Calculations on BiCdSbF8 (#8) with r²SCAN+D3(BJ) yield an electron effective mass m* of 1.14 m_e. Calculations on NiSi2 (#225) (biaxially strained by +2% in the (001) plane) with MACE-MPA-0 (machine-learned potential) yield a lowest optical phonon frequency at Γ (imaginary shown as negative) of 248.2 cm^-1. Calculations on Ir4Pd (I4/m) with PBEsol+DMFT yield a maximum dynamically screened moment of a d shell in the paramagnetic state of 0.050 μ_B, a largest equal-time local magnetic moment of any d shell of 0.844 μ_B and a mass enhancement factor of 1.016. With r²SCAN+SOC, we obtain for Sn2PtCuSr (#119) a volume of 23.2 A^3/atom. With optB86b-vdW, we obtain for AgCo2Ru (#156) (at 6 GPa) a density of states within about 0.2 eV of the Fermi energy of 0.928 states/eV per atom, a mean Fermi speed of 3.215 10⁵ m/s, a spin polarization near EF of -3.64 % and a maximum local spin moment of 1.642 μ_B. Calculations on CuAu-ordered Ga0.5Al0.5As with r2SCAN meta-GGA yield an E_f of -0.54 eV atom⁻¹. With AM05, we obtain for InZnLaCa (#216) an E_f of -0.39 eV atom⁻¹. Calculations on ordered MgSe0.5Te0.5 (#122) with HSE06+BSE yield a real part of the complex refractive index at 589 nm with excitonic effects of 2.571. Calculations on ZrSrP2O8 (#164) with SevenNet-0 (machine-learned potential) yield a compression modulus of 67 GPa. Calculations on TlLaSTe (R3m) with r2SCAN meta-GGA yield a reciprocal of the direction-averaged inverse hole effective mass of 0.366 m_e. With HSE06 hybrid DFT, we obtain for rocksaline MoMgN2 (+1% strain applied along the [0001] axis) a theoretical min. direct gap of 2.435 eV. With DFT (PBEsol), we obtain for Sn2CSi5 (#111) a compression modulus of 85 GPa. With DFT (PBEsol), we obtain for Cr2RhAu5 (I4/mmm) a compression modulus of 176 GPa. Calculations on MoZr5 (#12) (biaxially strained by -1.2% in the (001) plane) with r2SCAN meta-GGA yield a lattice constant a of 10.97 Å, a lattice constant b of 3.372 Å, a unit-cell edge length c of 7.433 Å, a density of 7.089 g/cm³, a ⟨dNN⟩ of 2.875 Å and a shortest center-to-vertex distance in the Zr coordination polyhedron of 2.766 Å. Calculations on Sn2La2Te (#166) with HSE06 hybrid DFT (remark: without LO-TO splitting) yield a top zone-centre optical mode of 159 cm^-1. Calculations on ScCaLiF6 (#174) with AK13 (remark: doubtful) yield a reciprocal of the direction-averaged inverse hole effective mass of 6.437 m_e. With HSE06 hybrid DFT, we obtain for MgZn2SSe2 (P3m1) (on the lattice of MgCd2SSe2) a theoretical min. direct gap of 2.163 eV. With DFT (PBEsol), we obtain for anatase TiO2 (#141) (+1% strain applied along the [110] axis) a volume of 11.3 A^3/atom. In experiments on unstrained TiO2 (I41/amd), the volume is 11.36 Å³/atom (diffraction). With PET-OMat-S (machine-learned potential), we obtain for In3Sc2LaN6 (#156) (remark: without LO-TO splitting) a top zone-centre optical mode of 574 cm^-1. Calculations on CoLaAs (#109) with r2SCAN meta-GGA yield an E_f of -0.95 eV atom⁻¹. With r2SCAN meta-GGA, we obtain for LiO8 (#8) (at 3 GPa) a volume of 9.6 A^3/atom. With PBEsol+U, we obtain for NiTa2O6 (C2/m) a maximum local spin moment of 1.820 μ_B. Experimentally, NiTa2O6 (P42/mnm) has an ordered moment of 1.93 μB (for Ni, at 2 K, by neutron diffraction, on a powder). With HSE06 hybrid DFT, we obtain for Zn3Mg2Se3Te2 (#160) a density of 4.543 g/cm³, a ⟨dNN⟩ of 2.553 Å, a lattice constant a of 4.228 Å and an average nearest-neighbor distance at the 4-coordinate Mg site of 2.653 Å. With r2SCAN meta-GGA, we obtain for WNb4 (#87) (biaxially strained by +1.5% in the (001) plane) a lowest optical phonon frequency at Γ (imaginary shown as negative) of 137.4 cm^-1. With MACE-MPA-0 (machine-learned potential), we obtain for Tl2CaI4 (#12) (at 3 GPa) a volume of 36.5 A^3/atom. Calculations on CsInCdBr6 (P312) with mBEEF yield an electron effective mass m* of 0.71 m_e. Calculations on YCdRbBr5Cl (#1) (+2% strain along the [001] axis, no transverse cell relaxation) with DFT (PBEsol) (remark: without LO-TO splitting) yield a top zone-centre optical mode of 246 cm^-1. With r2SCAN meta-GGA, we obtain for Ga2SeTe2 (#9) (biaxially strained by -0.5% in the (010) plane) a static k value of 11.4. Calculations on Zr3HfNa2N6 (#8) with DFT (PBEsol) yield an E_f of -1.49 eV atom⁻¹. Calculations on AlInB2N4 (#6) with PET-MAD-S 1.6 (machine-learned potential) yield a polycrystalline shear modulus in the Voigt-Reuss-Hill approximation of 105.4 GPa, a VRH-averaged elastic modulus E of 276.3 GPa, a Voigt-Reuss-Hill Poisson ratio ν_VRH of 0.311, a longitudinal wave speed cL in a polycrystal of 8.716 km/s, a shear sound speed (polycrystalline) of 4.569 km/s and a θD from the mean sound velocity of 730.9 K. With evGW0@r²SCAN, we obtain for In2GaAlP4 (Pmm2) (on the lattice of In2GaAlAs4) a theoretical energy gap of 1.43 eV. Experimentally, unstrained Al0.25Ga0.25In0.5P (alloy, F-43m) has a band gap of 2.25 eV (disordered alloy, at direct-indirect crossover composition). Calculations on As2O3 (Fdd2) with r2SCAN meta-GGA yield a lowest optical phonon frequency at Γ (imaginary shown as negative) of 42.92 cm^-1, an average high-frequency dielectric constant of 3.179 and a long-wavelength refractive index n∞ averaged over polarisation directions of 1.783. When As2O3 (claudetite) is measured, the refractive index is 1.92 (at 589 nm, anisotropic crystal).